{"formula": "Sr(NO3)2", "sg": "Pa-3", "xc": "HSE06+D3", "bulk modulus [GPa]": 36, "measured": "bulk modulus 33.66 GPa (293 K, from ultrasonic elastic constants)"}
{"formula": "tetragonal TbB₄ (terbium boride)", "sg": "P4/mbm", "xc": "LAK", "bulk modulus [GPa]": 187, "measured": "bulk modulus 176.1 GPa (powder, 295 K, diamond-cell XRD to 10 GPa)"}
{"formula": "hexagonal Ti₂GaN (titanium gallium nitride)", "sg": "P6₃/mmc", "xc": "B3LYP", "bulk modulus [GPa]": 165, "measured": "bulk modulus 189 GPa (anvil cell compression)"}
{"formula": "half-Heusler ZrNiSn", "sg": "F-43m", "xc": "B3LYP", "bulk modulus [GPa]": 122}